Task: estimate the CHGNet 0.3.0 (machine-learned potential) result for TiCo6Ge3Si3 (P3m1) (-2% biaxial strain in the (0001) plane).
Answer: volume 12.1 Å3/atom

Task: estimate the SCAN result for Na2BiSbO6 (R3) (-0.5% biaxial strain in the (0001) plane).
Answer: volume 13.4 Å3/atom

Q: What does CHGNet 0.3.0 (machine-learned potential) give for GaAlSb2 (P-4m2)?
A: The volume is 29.8 Å3/atom.

Q: What does rev-vdW-DF2 give for MgGeO2 (Cmc21) (+0.75% uniaxial strain along [010])?
A: The volume is 12.1 Å3/atom.

Q: What does PET-MAD-S 1.6 (machine-learned potential) give for ordered Si1.5Ge0.5C (P3m1) (P = 1.5 GPa)?
A: The volume is 12.9 Å3/atom.

Task: estimate the AM05 result for HfWO5 (I4mm).
Answer: volume 19.1 Å3/atom

Q: What does PET-OMat-S (machine-learned potential) give for InGaAsSb (R3m)?
A: The volume is 29.8 Å3/atom.

Measurements on BaFCl (P4/nmm) find a volume of 23.56 Å³/atom (diffraction).
Task: estimate the PET-MAD-S 1.6 (machine-learned potential) result for zhangpeishanite (BaFCl).
Answer: volume 23.5 Å3/atom

Q: What does GFN1-xTB (tight binding) give for ordered InP0.8As0.2 (Imm2)?
A: The volume is 26.9 Å3/atom.

Q: What does PET-OMat-S (machine-learned potential) give for CdIn2GeO6 (P-6m2) (P = 4 GPa)?
A: The volume is 13.2 Å3/atom.

Experiment gives TiO2 (I41/amd) at ambient pressure a volume of 11.36 Å³/atom (diffraction).
Q: What does Buckingham (force field) give for anatase TiO2 (I41/amd) (P = 6 GPa)?
A: The volume is 11.0 Å3/atom.

Q: What does PBE+U give for Gd2W3Si4 (P21/c)?
A: The volume is 17.1 Å3/atom.

Task: estimate the DFT-PBEsol result for Zr2AlC MAX phase (P63/mmc).
Answer: volume 17.0 Å3/atom

When AgInSe2 (I-42d) is measured, the volume is 27.27 Å³/atom (diffraction).
Task: estimate the DFT-r2SCAN result for chalcopyrite AgInSe2 (I-42d).
Answer: volume 28.1 Å3/atom

Task: estimate the PET-OMAD-S (machine-learned potential) result for ordered In0.25Ga0.75N (Pm).
Answer: volume 12.4 Å3/atom

In the lab, ZnS (16-layer polytype, P63mc) shows a volume of 19.78 Å³/atom (diffraction).
Q: What does PBE+D3(BJ) give for ZnS (P63/mmc) (started as NiAs type)?
A: The volume is 16.2 Å3/atom.